DFT results

Compound, Symmetry, Case, Functional, Remark, Result, experiment
red lead (Pb₃O₄), -, "Rh-on-Pb substitution (Rh_{Pb}) (6-fold site), 1 in 12", DFT (LDA), -, net μ_spin per cell 0.978 Bohr magnetons; maximum site-projected spin moment 0.491 Bohr magnetons, -
Au₂Al, -, "(110)-oriented film, about 10 Å thick, with Hg for the outermost Au", HSE12s, -, E_vac − EF 4.53 eV, -
La₂Rh₄AgAs₃, C222, "Pd-on-Rh substitution (Pd_{Rh}) (site 2 of 3), 1 in 12", optB88-vdW, doubtful: it includes the strain energy of another functional's geometry, substitution energy 0.26 eV, -
Cs₄KCuO₂Te, P4/mmm, -, GAM, -, computed band-gap energy 0.45 eV, -
V3WAl2C2, P3m1, "Mo substituting for V (site 3 of 3), 1 in 12", hybrid DFT (HSE06), -, density of states within about 0.4 eV of the Fermi energy 0.421 states/eV per atom, -
Li2HCl, R-3m, "(11-20) surface, 11.6 Å film", PET-OMat-S+D3(BJ) (machine-learned potential), -, surface energy 0.48 J/m^2, -
PbMn2Br6, C2/m, "sheet, 2 layers", rVV10, doubtful, directional harmonic mean hole mass ⟨1/mh*⟩⁻¹ 0.832 m_e, -
Sc₅Co₂, C2/c, -, DFT (LDA), -, density of states within about 0.4 eV of the Fermi energy 1.146 states/eV per atom, -
Ta₆Nb(101̄1) surface, R3̄, 8.2 Å film, DFT-PBEsol, -, density of states within about 0.2 eV of the Fermi energy 1.282 states/eV per atom, -
V3Te, Pm-3n, -, WC, -, density of states within about 0.4 eV of the Fermi energy 0.659 states/eV per atom; G_VRH 101.2 GPa; isotropic Young's modulus in the Voigt–Reuss–Hill (VRH) scheme 257.4 GPa; elastic stiffness constant C11 350.7 GPa; elastic stiffness constant C12 106.7 GPa; elastic stiffness constant C44 89.33 GPa, -
CaZrN₂, Imma, -, optB86b-vdW, -, density of states within about 0.4 eV of the Fermi energy 0.132 states/eV per atom, -
In₂Se, P6₃/mmc, -, hybrid DFT (HSE06), doubtful, density of states within about 0.4 eV of the Fermi energy 0.236 states/eV per atom, -
Cs₂PoAt₆, Fm3̄m, -, DFT-PBEsol, -, G_VRH 5.64 GPa; isotropic Young's modulus in the Voigt–Reuss–Hill (VRH) scheme 14.76 GPa; elastic stiffness constant C11 17.84 GPa; elastic stiffness constant C12 10.32 GPa; elastic stiffness constant C44 7.40 GPa, -
Ca₆SnSiNF, F4̄3m, -, DFT-PBEsol, -, volume 22.0 Å³/atom, -
ordered ZrS₀.₅Se₁.₂₅Te₀.₂₅, P3m1, "As-on-S substitution (As_{S}) (site 1 of 2), 1 in 6", DFT-PBEsol, doubtful: it includes the strain energy of another functional's geometry, substitution energy 2.41 eV, -
ordered Mg₁.₅Zn₁.₅La, R3m, "neutral Zn vacancy (V_{Zn}) (site 1 of 3), 32-atom cell", WC, -, density of states within about 0.4 eV of the Fermi energy 0.503 states/eV per atom, -
4H-SnS₂, P6₃mc, "Y-on-Sn substitution (Y_{Sn}), 1 in 8", hybrid DFT (HSE06), -, computed width of the largest electronic gap close to EF 1.560 eV; computed E_gap (HOMO-LUMO) 0.000 eV, "undoped SnS2 (4-layer polytype, P63mc): band gap 2.22 eV (optical absorption)"
Nb₄N₅, I4/m, "Hf-on-Nb substitution (Hf_{Nb}), 25% Hf", LAK, -, density of states within about 0.4 eV of the Fermi energy 0.188 states/eV per atom, -
BaSrZnAl, R3m, "neutral antisite Ba on the Sr sublattice (Ba_{Sr}), 28-atom cell", DFT (r2SCAN), -, mean outward relaxation of the nearest neighbours around the defect 0.010 Å; largest host-atom relaxation distance 0.041 Å, -
CaAlAsO(112̄0) surface, P6₃mc, 3.9 Å film, r²SCAN+D3(BJ), -, surface energy 0.95 J/m^2, -
NbMoRuC, P6̄m2, "Ta-on-Nb substitution (Ta_{Nb}), 1 in 8", DFT (r2SCAN), -, substitution energy -0.15 eV, -
NiCu2, P-3m1, -, WC, -, computed band-gap energy 0.00 eV, -
RuPdZnGa(110) surface, F4̄3m, 6.4 Å film, DFT (r2SCAN), -, density of states within about 0.2 eV of the Fermi energy 0.616 states/eV per atom, -
CoIn₄, R3̄m, "Cd-on-In substitution (Cd_{In}) (12-fold site), 1 in 28", DFT (r2SCAN), -, a 6.987 Å; c-axis length 8.623 Å; average nearest-neighbor distance at the 12-coordinate dopant site 3.461 Å; ΔV_atom/V_atom -0.009 %, -